KLi2FeO3 in #63
functional: r²SCAN
formation energy: -1.8 eV per atom

Na2Nb3B12 in #12
functional: GGA-PBE
magnetic moment: 0.0 μB per atom

RbAu3Br4 in #12
functional: r2SCAN+rVV10
volume: 30 Å³ per atom

ThNiCu in P63/mmc
functional: r²SCAN
formation energy: -0.3 eV per atom

Mg4Co2GeO8 in #139
functional: HSE
volume: 10 Å³ per atom

LuBiTe3 in #156
functional: r2SCAN+D4
formation energy: -0.9 eV per atom

MnFeF6 in #147
functional: r2SCAN+U
theoretical band gap: 1.6 eV

W2ReTe3 in #6
functional: r2SCAN+rVV10
formation energy: -0.1 eV per atom

Bi8Te9 in #166
functional: GGA-PBE
volume: 36 Å³ per atom
measured: volume 34.02 Å³/atom (diffraction)

NaZnN in #67
functional: r²SCAN
density: 3.78 g/cm³
cohesive energy: 2.53 eV/atom

V2O3 in Pbcn
functional: r2SCAN+U
formation energy: -2.5 eV per atom
measured: V2O3 (R-3c): formation enthalpy -1213 kJ/mol (298 K)

CeZnSn in P-6m2
functional: r²SCAN
volume: 26 Å³ per atom

MgCrP2O7 in P-1
functional: r2SCAN+U
magnetic moment: 0.0 μB per atom

Lu2SnC in P63/mmc
functional: r²SCAN
volume: 20 Å³ per atom

CsAg3S2 in #166
functional: HSE
theoretical least direct gap: 2.59 eV

Cs2PoCl6 in #225
functional: r2SCAN+rVV10
density: 3.99 g/cm³
energy above competing phases: -89 meV/atom
cohesive energy: 3.02 eV/atom
measured: density 3.82 g/cm³ (face-centered cubic)

ZnCr2Se4 in Fd-3m
functional: r2SCAN fit to orders, Monte Carlo
Curie temperature by the fit to orders: 86 K

ThICl3 in #199
functional: GGA-PBE
magnetic moment: 0.0 μB per atom

NaMn2AsTe in #107
functional: a study of an altermagnet's splitting in HSE06 (with r2SCAN's k-mesh correction)
mean altermagnetic splitting in HSE06: 0.255 eV

Zr3Pt2Ga in Fd-3m
functional: r²SCAN
remark: the magnetic order is undecided
magnetic moment: 0.2 μB per atom

Ni3Tl2S2 in #166
functional: r²SCAN
remark: the magnetic order is undecided
largest atomic moment: 0.13 μB
magnetisation: 0.04 T
size of the spin polarisation at Fermi level: 2 %
lead of parallel spins over the best other order: 1 meV per magnetic atom

Y2Ni17 in R-3m
functional: r²SCAN
lowest plasma frequency of any direction: 3.11 eV
highest plasma frequency of any direction: 3.21 eV
root-mean-square Fermi velocity: 2.11 10⁵ m/s
resistivity times mean free path: 14.8 10⁻¹⁶ Ω m²
resistivity times mean free path, along the best axis: 13.7 10⁻¹⁶ Ω m²
resistivity times mean free path, along the worst axis: 15.5 10⁻¹⁶ Ω m²

YCu3BeS4 in Pc
functional: GGA-PBE
volume: 18 Å³ per atom

TiMo2N2 in P-3m1, no spin
functional: r²SCAN
density: 8.09 g/cm³
cohesive energy: 6.06 eV/atom
states at Fermi level: 0.65 per eV per atom

ZnSO4 in #82
functional: r²SCAN
electronic permittivity by r2SCAN: 2.33

hcp Tl, without spin polarization
functional: r²SCAN
formation energy: 0.0 eV per atom

NaSi2N3 in #36
functional: AFQMC on cohesion (against r2SCAN)
correction by AFQMC to the cohesive energy: 0.06 eV per atom

Cs2MnO2 in I4/mmm
functional: r2SCAN+rVV10
volume: 26 Å³ per atom

Sr2NbVO6 in #87
functional: r2SCAN+U
volume: 12 Å³ per atom

Mn2Co3NiGe2 in P-4m2, transition: Curie
functional: PBE force theorem, Monte Carlo
Curie temperature by the force theorem: 852 K

Cs4S in #194
functional: GGA-PBE
density: 2.07 g/cm³
energy above competing phases: 39 meV/atom
cohesive energy: 1.76 eV/atom
states at Fermi level: 0.24 per eV per atom

CaGaGeH in #156
functional: r2SCANh
theoretical band gap: 1.1 eV